According to GGA-PBEsol, TiO2(B) [C2/m] (-3% biaxial strain in the (001) plane) has a lattice parameter a of 11.81 Å, a length of lattice vector b of 3.622 Å, a lattice constant c of 6.706 Å, a volumetric mass density of 3.854 g/cm^3, a mean nearest-neighbour (NN) spacing of 1.829 Å and a shortest Ti–neighbor distance in the first coordination shell of 1.765 Å. In experiments on TiO2 (C2/m), a = 12.179, b = 3.741, c = 6.525 Å (powder, diffraction, on the paper's own axes). In experiments on unstrained TiO2 (TiO2(B), monoclinic, C2/m), the density is 3.73 g/cm³.
At the rSCAN level, MgSiN2 [R3m] (-1.5% biaxial strain in the (0001) plane) shows a total energy per atom referenced to zero strain of 6.743 meV atom⁻¹ and an avg. in-plane stress (+ = tension) of -6.787 GPa.